crystal	symmetry	system	experimental value	functional	remark	result
Mg3Ga2O6	R3m	-	-	DFT-r2SCAN	doubtful	average lattice thermal conductivity at 300 K 6.970 W/mK; phonon thermal conductivity perpendicular to the c-axis at 300 K 8.328 W/mK; c-axis κ_lat at 300 K 4.254 W/mK; lattice thermal conductivity (κ_xx + κ_yy + κ_zz)/3 at 300 K with one isotope per element 7.061 W/mK
Cd3SeS2	Cmc21	-	-	DFT-r2SCAN	-	average lattice thermal conductivity at 300 K 7.850 W/mK; lattice thermal conductivity (κ_xx + κ_yy + κ_zz)/3 at 300 K with one isotope per element 8.034 W/mK
NiCs2F6	Fm-3m	-	-	PET-OMat-S (machine-learned potential)	-	average lattice thermal conductivity at 300 K 0.889 W/mK; lattice thermal conductivity (κ_xx + κ_yy + κ_zz)/3 at 300 K with one isotope per element 0.889 W/mK
w-BN	P63mc	-	BN (h-BN, P63/mmc): thermal conductivity = 602 W/(m K) (in the basal plane, 298 K, trilayer, uncertainty 247); BN (hexagonal (α-BN), P63/mmc): thermal conductivity = 2.9 W/(m K) (along c); BN (zincblende, F-43m): thermal conductivity = 7.4 W/(cm K), or 740 W/(m K)	DFT-PBEsol	-	average lattice thermal conductivity at 300 K 706.5 W/mK; phonon thermal conductivity perpendicular to the c-axis at 300 K 722.3 W/mK; c-axis κ_lat at 300 K 674.8 W/mK; lattice thermal conductivity (κ_xx + κ_yy + κ_zz)/3 at 300 K with one isotope per element 1313 W/mK
SiP	P-3m1	biaxial ε_∥ = +0.5%, (0001) plane	-	PET-OMat-S+D3(BJ) (machine-learned potential)	-	average lattice thermal conductivity at 300 K 58.30 W/mK; phonon thermal conductivity perpendicular to the c-axis at 300 K 84.55 W/mK; c-axis κ_lat at 300 K 5.777 W/mK; lattice thermal conductivity (κ_xx + κ_yy + κ_zz)/3 at 300 K with one isotope per element 59.77 W/mK
Sc2ZnO4	R3m	at 8 GPa	-	PET-OMat-S (machine-learned potential)	-	average lattice thermal conductivity at 300 K 7.224 W/mK; phonon thermal conductivity perpendicular to the c-axis at 300 K 8.708 W/mK; c-axis κ_lat at 300 K 4.256 W/mK; lattice thermal conductivity (κ_xx + κ_yy + κ_zz)/3 at 300 K with one isotope per element 7.330 W/mK
LuSeF	P4/nmm	-	-	PET-MAD-S 1.6 (machine-learned potential)	-	average lattice thermal conductivity at 300 K 2.548 W/mK; phonon thermal conductivity perpendicular to the c-axis at 300 K 3.252 W/mK; c-axis κ_lat at 300 K 1.140 W/mK; lattice thermal conductivity (κ_xx + κ_yy + κ_zz)/3 at 300 K with one isotope per element 2.568 W/mK
AlSb	F-43m	uniaxially strained by -2% along [111]	unstrained AlSb (F-43m): thermal conductivity = 0.56 W/(cm K); unstrained AlSb (zincblende, F-43m): thermal conductivity = 0.56 W/(cm K) (polycrystal, 300 K, large grain), thermal conductivity = 57 W/(m K) (298 K)	PET-OMat-S (machine-learned potential)	-	average lattice thermal conductivity at 300 K 36.59 W/mK; phonon thermal conductivity perpendicular to the c-axis at 300 K 36.81 W/mK; c-axis κ_lat at 300 K 36.13 W/mK; lattice thermal conductivity (κ_xx + κ_yy + κ_zz)/3 at 300 K with one isotope per element 37.38 W/mK
CaSnTe2	R-3m	-	-	DFT-r2SCAN	doubtful	average lattice thermal conductivity at 300 K 1.727 W/mK; phonon thermal conductivity perpendicular to the c-axis at 300 K 1.687 W/mK; c-axis κ_lat at 300 K 1.809 W/mK; lattice thermal conductivity (κ_xx + κ_yy + κ_zz)/3 at 300 K with one isotope per element 1.748 W/mK
Mg6Ca2SrSb6	P-31m	-	-	DFT-r2SCAN	-	average lattice thermal conductivity at 300 K 4.746 W/mK; phonon thermal conductivity perpendicular to the c-axis at 300 K 4.925 W/mK; c-axis κ_lat at 300 K 4.388 W/mK; lattice thermal conductivity (κ_xx + κ_yy + κ_zz)/3 at 300 K with one isotope per element 4.799 W/mK
Cd2MgO3	P-3m1	-	-	PET-MAD-S 1.6 (machine-learned potential)	-	average lattice thermal conductivity at 300 K 6.184 W/mK; phonon thermal conductivity perpendicular to the c-axis at 300 K 6.286 W/mK; c-axis κ_lat at 300 K 5.979 W/mK; lattice thermal conductivity (κ_xx + κ_yy + κ_zz)/3 at 300 K with one isotope per element 6.285 W/mK
ordered Zn0.75Cd0.25O	P-43m	-	-	PET-MAD-S 1.6 (machine-learned potential)	-	average lattice thermal conductivity at 300 K 21.40 W/mK; lattice thermal conductivity (κ_xx + κ_yy + κ_zz)/3 at 300 K with one isotope per element 23.10 W/mK
wurtzite MgSe	P63mc	-	-	PET-OMAD-S (machine-learned potential)	-	average lattice thermal conductivity at 300 K 12.45 W/mK; phonon thermal conductivity perpendicular to the c-axis at 300 K 11.77 W/mK; c-axis κ_lat at 300 K 13.81 W/mK; lattice thermal conductivity (κ_xx + κ_yy + κ_zz)/3 at 300 K with one isotope per element 13.08 W/mK
Al2GaInP4	Pmm2	-	-	PET-MAD-S 1.6 (machine-learned potential)	-	average lattice thermal conductivity at 300 K 29.38 W/mK; lattice thermal conductivity (κ_xx + κ_yy + κ_zz)/3 at 300 K with one isotope per element 29.66 W/mK
AlGa2As3	Pmm2	-	-	PET-OMAD-S (machine-learned potential)	-	average lattice thermal conductivity at 300 K 23.17 W/mK; lattice thermal conductivity (κ_xx + κ_yy + κ_zz)/3 at 300 K with one isotope per element 23.44 W/mK
ferroelectric NbLiO3	-	biaxial ε_∥ = +0.5%, (0001) plane	unstrained NbLiO3 (R3c): thermal conductivity = 4.6 W/(m K), thermal conductivity = 4.5 W/(m K) (single crystal, in the basal plane, 300 K), thermal conductivity = 4.4 W/(m K) (single crystal, along c, 300 K)	PET-OMat-S+D3(BJ) (machine-learned potential)	-	average lattice thermal conductivity at 300 K 4.358 W/mK; phonon thermal conductivity perpendicular to the c-axis at 300 K 3.974 W/mK; c-axis κ_lat at 300 K 5.126 W/mK; lattice thermal conductivity (κ_xx + κ_yy + κ_zz)/3 at 300 K with one isotope per element 4.366 W/mK
delafossite AgAlO2	R-3m	+1.6% biaxial strain in the (0001) plane	-	PET-MAD-S 1.6+D3(BJ) (machine-learned potential)	-	average lattice thermal conductivity at 300 K 37.93 W/mK; phonon thermal conductivity perpendicular to the c-axis at 300 K 37.21 W/mK; c-axis κ_lat at 300 K 39.35 W/mK; lattice thermal conductivity (κ_xx + κ_yy + κ_zz)/3 at 300 K with one isotope per element 38.34 W/mK
tetragonal ZrO2	-	-	thermal conductivity = 2.5 W/(m K) (tetragonal, ceramic, 293 K, Y2O3-stabilised (Y-TZP)), thermal conductivity = 3 W/(m K) (tetragonal (Y-TZP), ceramic, yttria-stabilised)	PET-OMAD-S (machine-learned potential)	-	average lattice thermal conductivity at 300 K 5.596 W/mK; phonon thermal conductivity perpendicular to the c-axis at 300 K 6.162 W/mK; c-axis κ_lat at 300 K 4.463 W/mK; lattice thermal conductivity (κ_xx + κ_yy + κ_zz)/3 at 300 K with one isotope per element 5.619 W/mK
ordered In0.5Ga0.5N	P3m1	under an applied pressure of 6 GPa	-	PET-OMAD-S (machine-learned potential)	-	average lattice thermal conductivity at 300 K 77.04 W/mK; phonon thermal conductivity perpendicular to the c-axis at 300 K 82.71 W/mK; c-axis κ_lat at 300 K 65.70 W/mK; lattice thermal conductivity (κ_xx + κ_yy + κ_zz)/3 at 300 K with one isotope per element 80.78 W/mK
Al2S3	R-3	-	-	PET-OMAD-S+D3(BJ) (machine-learned potential)	-	average lattice thermal conductivity at 300 K 8.690 W/mK; phonon thermal conductivity perpendicular to the c-axis at 300 K 9.350 W/mK; c-axis κ_lat at 300 K 7.371 W/mK; lattice thermal conductivity (κ_xx + κ_yy + κ_zz)/3 at 300 K with one isotope per element 8.719 W/mK
chalcopyrite ZnSiAs2	-	-	thermal conductivity = 14 W/(m K) (298 K), thermal conductivity = 14 W/(m K) (300 K)	PET-MAD-S 1.6 (machine-learned potential)	-	average lattice thermal conductivity at 300 K 24.14 W/mK; phonon thermal conductivity perpendicular to the c-axis at 300 K 24.66 W/mK; c-axis κ_lat at 300 K 23.09 W/mK; lattice thermal conductivity (κ_xx + κ_yy + κ_zz)/3 at 300 K with one isotope per element 25.18 W/mK
zinc-blende CdS	F-43m	+1% biaxial strain in the (111) plane	unstrained CdS (P63mc): thermal conductivity = 20 W/(m K) (300 K, approximate); unstrained CdS (greenockite, P63mc): thermal conductivity = 14 W/(m K) (in the basal plane), thermal conductivity = 16 W/(m K) (along c)	DFT-PBEsol	-	average lattice thermal conductivity at 300 K 16.35 W/mK; phonon thermal conductivity perpendicular to the c-axis at 300 K 16.52 W/mK; c-axis κ_lat at 300 K 16.01 W/mK; lattice thermal conductivity (κ_xx + κ_yy + κ_zz)/3 at 300 K with one isotope per element 17.25 W/mK
CaLiP	P-6m2	-	-	DFT-PBEsol	doubtful: two programs disagree under PBEsol	average lattice thermal conductivity at 300 K 3.183 W/mK; phonon thermal conductivity perpendicular to the c-axis at 300 K 2.626 W/mK; c-axis κ_lat at 300 K 4.298 W/mK; lattice thermal conductivity (κ_xx + κ_yy + κ_zz)/3 at 300 K with one isotope per element 3.218 W/mK
ordered Mg0.5Zn0.5O	R3m	biaxial ε_∥ = +1%, (0001) plane	-	PET-MAD-S 1.6 (machine-learned potential)	-	average lattice thermal conductivity at 300 K 40.69 W/mK; phonon thermal conductivity perpendicular to the c-axis at 300 K 46.38 W/mK; c-axis κ_lat at 300 K 29.30 W/mK; lattice thermal conductivity (κ_xx + κ_yy + κ_zz)/3 at 300 K with one isotope per element 44.11 W/mK
Ga2Cu3ScO6	P-3m1	-	-	DFT-PBEsol	doubtful	average lattice thermal conductivity at 300 K 13.49 W/mK; phonon thermal conductivity perpendicular to the c-axis at 300 K 11.12 W/mK; lattice thermal conductivity (κ_xx + κ_yy + κ_zz)/3 at 300 K with one isotope per element 13.68 W/mK
ordered Sc0.5Al0.5N	P3m1	-	-	PET-MAD-S 1.6 (machine-learned potential)	-	average lattice thermal conductivity at 300 K 64.75 W/mK; phonon thermal conductivity perpendicular to the c-axis at 300 K 70.63 W/mK; c-axis κ_lat at 300 K 52.98 W/mK; lattice thermal conductivity (κ_xx + κ_yy + κ_zz)/3 at 300 K with one isotope per element 64.78 W/mK
Al5As4Sb	I-4	+1.6% uniaxial strain along [001]	-	PET-MAD-S 1.6 (machine-learned potential)	-	average lattice thermal conductivity at 300 K 38.37 W/mK; phonon thermal conductivity perpendicular to the c-axis at 300 K 38.74 W/mK; c-axis κ_lat at 300 K 37.62 W/mK; lattice thermal conductivity (κ_xx + κ_yy + κ_zz)/3 at 300 K with one isotope per element 38.82 W/mK
rocksalt MgTe	-	-	-	DFT-PBEsol	doubtful: two programs disagree under PBEsol	average lattice thermal conductivity at 300 K 6.013 W/mK; lattice thermal conductivity (κ_xx + κ_yy + κ_zz)/3 at 300 K with one isotope per element 6.143 W/mK
SnZnCu2Se4	I-42m	-	thermal conductivity = 3.2 W/(m K) (stannite, 298 K)	DFT-PBEsol	-	average lattice thermal conductivity at 300 K 7.951 W/mK; phonon thermal conductivity perpendicular to the c-axis at 300 K 8.202 W/mK; c-axis κ_lat at 300 K 7.450 W/mK; lattice thermal conductivity (κ_xx + κ_yy + κ_zz)/3 at 300 K with one isotope per element 8.073 W/mK
ZnSiN2	R3m	-	-	DFT-r2SCAN	-	average lattice thermal conductivity at 300 K 56.99 W/mK; phonon thermal conductivity perpendicular to the c-axis at 300 K 63.83 W/mK; c-axis κ_lat at 300 K 43.31 W/mK; lattice thermal conductivity (κ_xx + κ_yy + κ_zz)/3 at 300 K with one isotope per element 65.39 W/mK
ordered Mg0.75Zn0.25O	P4/nmm	-	-	DFT-r2SCAN	-	average lattice thermal conductivity at 300 K 20.30 W/mK; phonon thermal conductivity perpendicular to the c-axis at 300 K 22.30 W/mK; c-axis κ_lat at 300 K 16.30 W/mK; lattice thermal conductivity (κ_xx + κ_yy + κ_zz)/3 at 300 K with one isotope per element 21.06 W/mK
Li4NCl	R-3m	biaxial ε_∥ = -0.5%, (0001) plane	-	PET-OMat-S (machine-learned potential)	-	average lattice thermal conductivity at 300 K 2.621 W/mK; phonon thermal conductivity perpendicular to the c-axis at 300 K 2.981 W/mK; c-axis κ_lat at 300 K 1.903 W/mK; lattice thermal conductivity (κ_xx + κ_yy + κ_zz)/3 at 300 K with one isotope per element 2.646 W/mK